formula; space group; system; functional; remark; result; experimental value
Sc2InN3; Immm, No. 71; (001) surface, 9.6 Å thick layer; PET-MAD-S 1.6 (machine-learned potential); -; surface formation energy 2.80 J m⁻²; -
MgZnSiO4; Imma; -; hybrid DFT (HSE06); -; calculated band gap 5.16 eV; -
Mn3Fe4; R-3m, No. 166; (0001) surface, 5.6 Å thick layer; optB86b-vdW; doubtful: it includes the strain energy of another functional's geometry; surface formation energy 2.61 J m⁻²; -
rock-salt ScN; -; neutral C in an interstitial position, Sc-rich limit, 54-atom supercell; optB88-vdW; doubtful: it includes the strain energy of another functional's geometry; formation enthalpy 4.89 eV; -
Cu2SO4; Fddd, No. 70; sheet, 1 monolayer; r2SCAN+D4; -; ionization energy 5.42 eV; -
LaPd2Ge2; I4/mmm, No. 139; (100) surface, 8.7 Å thick layer; r2SCAN+rVV10; doubtful: it includes the strain energy of another functional's geometry; surface formation energy 1.46 J m⁻²; -
Li5In4; P-3m1, No. 164; (0001) surface, 8.8 Å thick layer; DFT (PBEsol); doubtful; E_vac − E_F 2.90 eV; -
CrPt3Se8; P2/m, No. 10; sheet, 2 layers thick; hybrid DFT (HSE06); -; net magnetic moment μ 0.22 μ_B/atom; -
Mn3Ir; P6_3/mmc, No. 194; -; WC; -; density of states within about 0.2 eV of the Fermi energy 1.100 states/eV per atom; -
InBP2; P-4m2, No. 115; Zn substituting for In, sublattice concentration 1/8; revPBE+D3(BJ); doubtful: it includes the strain energy of another functional's geometry; substitution energy E_sub -0.65 eV; -
NaAgO2; C2/m, No. 12; (100) surface, 8.4 Å thick layer; MACE-MPA-0 (machine-learned potential); -; surface formation energy 0.25 J m⁻²; -
ordered Mg0.25Zn0.75O; P3m1, No. 156; -; r2SCAN+rVV10; -; calculated min. direct gap 1.638 eV; Mg0.25Zn0.75O (alloy, wurtzite, P63mc): band gap 3.8 eV (film, 300 K, optical absorption)
ordered In0.5Al0.5Sb; R3m, No. 160; (11-20) surface, 11.4 Å thick layer; DFT (PBE); -; electron affinity χ 4.06 eV; -
TaW7N8; Pm, No. 6; -; DFT (r2SCAN); -; density of states within about 0.4 eV of the Fermi energy 0.460 states/eV per atom; -
ordered In0.8Ga0.2P; Imm2, No. 44; (100) surface, 4.1 Å thick layer; DFT (r2SCAN); -; calculated min. direct gap 2.014 eV; bulk In0.8Ga0.2P (alloy, F-43m): band gap 1.54 eV (single crystal, 300 K, direct, absorption)
InGaAlAs3; Pm; neutral As vacancy (site 2 of 6), 24-atom cell; PBE+D4; doubtful; "total spin magnetic moment of the cell 0.018 μB; largest atomic spin magnetic moment 0.004 μB"; -
MgTe; P6_3mc, No. 186; (10-10) surface, 11.8 Å thick layer; LAK; -; ionization energy 5.89 eV; -
Co2CuAl; C2/c; (001) surface, 8.3 Å film; DFT (PBEsol); -; surface formation energy 1.79 J m⁻²; -
Mg2AsI; R3m, No. 160; -; LAK; -; calculated band gap 1.44 eV; -
SnBi; -; (001) film, ~10 Å thick, outermost Sn replaced by Al; PBE+D3(BJ); -; calculated band gap 0.00 eV; -
RuSbS; P21/c; (001) surface, 11.5 Å film; DFT (PBEsol); -; E_vac − E_F 4.67 eV; -
ordered In0.5Ga0.5P0.5As0.5; Pmm2, No. 25; -; DFT-LDA; -; "G_Hill 38.68 GPa; Hill-averaged Young's modulus 98.44 GPa; Voigt-Reuss-Hill Poisson ratio ν_VRH 0.272; longitudinal wave speed c_L in a polycrystal 4.907 km/s; transverse sound velocity v_t of the polycrystalline aggregate 2.744 km/s; Θ_D (elastic) 317.6 K"; -
eta-AuSn4; Ccce, No. 68; (001) surface, 13.3 Å thick layer; DFT (PBE); -; E_vac − E_F 4.23 eV; -
HgAl2Se4; C2, No. 5; -; HSE06@PBE; -; calculated band gap 2.41 eV; -